Computed values

crystal & symmetry & system & method & result & expt. \\
\hline
Sb2O3 & Pccn & - & harmonic phonons in HSE06+D3 (as a correction to r²SCAN+rVV10's) & lowest optical phonon at Γ (negative if imaginary) by HSE06 15 cm⁻¹; highest phonon at Γ without the LO shift by HSE06 728 cm⁻¹; lowest phonon among the waves that double the cell (negative if imaginary) by HSE06 23 cm⁻¹; most imaginary phonon (negative, or 0 if there is none) by HSE06 0 cm⁻¹; top of the phonon spectrum by HSE06 736 cm⁻¹; mean phonon frequency by HSE06 323 cm⁻¹ & highest zone-centre phonon 683.3 cm⁻¹ (powder, Raman) \\
Ge2VO6 & P42/mnm & element: V & harmonic phonons in HSE06 (with PBEsol+U's Born charges) & lowest optical phonon at Γ (negative if imaginary) by HSE06 156 cm⁻¹; highest phonon at Γ without the LO shift by HSE06 854 cm⁻¹; lowest phonon among the waves that double the cell (negative if imaginary) by HSE06 93 cm⁻¹; most imaginary phonon (negative, or 0 if there is none) by HSE06 0 cm⁻¹; top of the phonon spectrum by HSE06 856 cm⁻¹; mean phonon frequency by HSE06 446 cm⁻¹ & - \\
Mg3WO6 & R-3 & element: O & harmonic phonons in HSE06 (as a correction to r²SCAN's) & lowest optical phonon at Γ (negative if imaginary) by HSE06 95 cm⁻¹; highest phonon at Γ without the LO shift by HSE06 878 cm⁻¹; lowest phonon among the waves that double the cell (negative if imaginary) by HSE06 64 cm⁻¹; most imaginary phonon (negative, or 0 if there is none) by HSE06 0 cm⁻¹; top of the phonon spectrum by HSE06 882 cm⁻¹; mean phonon frequency by HSE06 385 cm⁻¹ & - \\
Ti2SnO6 & P42/mnm & element: Ti & harmonic phonons in HSE06 (as a correction to r²SCAN's) & lowest optical phonon at Γ (negative if imaginary) by HSE06 -65 cm⁻¹; highest phonon at Γ without the LO shift by HSE06 810 cm⁻¹; lowest phonon among the waves that double the cell (negative if imaginary) by HSE06 -68 cm⁻¹; most imaginary phonon (negative, or 0 if there is none) by HSE06 -68 cm⁻¹; top of the phonon spectrum by HSE06 814 cm⁻¹ & - \\
Mg2ZnO3 & Immm & - & harmonic phonons in HSE06 (as a correction to r²SCAN's) & lowest optical phonon at Γ (negative if imaginary) by HSE06 163 cm⁻¹; highest phonon at Γ without the LO shift by HSE06 509 cm⁻¹; lowest phonon among the waves that double the cell (negative if imaginary) by HSE06 114 cm⁻¹; most imaginary phonon (negative, or 0 if there is none) by HSE06 0 cm⁻¹; highest phonon by HSE06 669 cm⁻¹; mean phonon frequency by HSE06 355.7 cm⁻¹ & - \\
BaZrO3 & I4/mcm & - & harmonic phonons in HSE06 (as a correction to r²SCAN's) & lowest optical phonon at Γ (negative if imaginary) by HSE06 13 cm⁻¹; highest phonon at Γ without the LO shift by HSE06 810 cm⁻¹; lowest phonon among the waves that double the cell (negative if imaginary) by HSE06 74 cm⁻¹; most imaginary phonon (negative, or 0 if there is none) by HSE06 0 cm⁻¹; highest phonon by HSE06 810 cm⁻¹; mean phonon frequency by HSE06 281.1 cm⁻¹ & BaZrO3 (cubic perovskite, Pm-3m): highest zone-centre phonon 516 cm⁻¹ (single crystal, infrared reflectivity with Kramers-Kronig analysis) \\
Li5NbO5 & C2/m & element: Li & harmonic phonons in HSE06 (as a correction to r²SCAN's) & lowest optical phonon at Γ (negative if imaginary) by HSE06 76 cm⁻¹; highest phonon at Γ without the LO shift by HSE06 771 cm⁻¹; lowest phonon among the waves that double the cell (negative if imaginary) by HSE06 46 cm⁻¹; top of the phonon spectrum by HSE06 805 cm⁻¹ & - \\
Ba3Sr4O7 & R-3m & element: Ba & harmonic phonons in HSE06 (as a correction to r²SCAN's) & lowest optical phonon at Γ (negative if imaginary) by HSE06 39 cm⁻¹; highest phonon at Γ without the LO shift by HSE06 444 cm⁻¹; lowest phonon among the waves that double the cell (negative if imaginary) by HSE06 22 cm⁻¹; most imaginary phonon (negative, or 0 if there is none) by HSE06 0 cm⁻¹; top of the phonon spectrum by HSE06 447 cm⁻¹; mean phonon frequency by HSE06 192 cm⁻¹ & - \\
In3Te4 & R-3m & - & harmonic phonons in HSE06+D3 (as a correction to r²SCAN+rVV10's) & lowest optical phonon at Γ (negative if imaginary) by HSE06 29 cm⁻¹; highest phonon at Γ without the LO shift by HSE06 163 cm⁻¹; lowest phonon among the waves that double the cell (negative if imaginary) by HSE06 15 cm⁻¹; most imaginary phonon (negative, or 0 if there is none) by HSE06 0 cm⁻¹; top of the phonon spectrum by HSE06 165 cm⁻¹; mean phonon frequency by HSE06 99 cm⁻¹ & - \\